Calculated properties

Calculations on SrCa2I6 (P-6) with DFT (LDA) (remark: doubtful: the cell and its end members may not have kept one structure) yield an excess enthalpy over a mechanical mixture of P-62m SrI<sub>2</sub> and P-62m CaI<sub>2</sub> of -3.644 meV atom⁻¹. Calculations on 2H-germanium (under uniaxial strain of +2% in the [1-100] direction) with GFN1-xTB (tight binding) (remark: without LO-TO splitting) yield a maximum zone-center phonon frequency (no LO-TO splitting) of 229 cm^-1. Measurements on unstrained Ge (4-layer polytype, P63/mmc) find a highest zone-centre phonon of 299 cm⁻¹ (powder, Raman).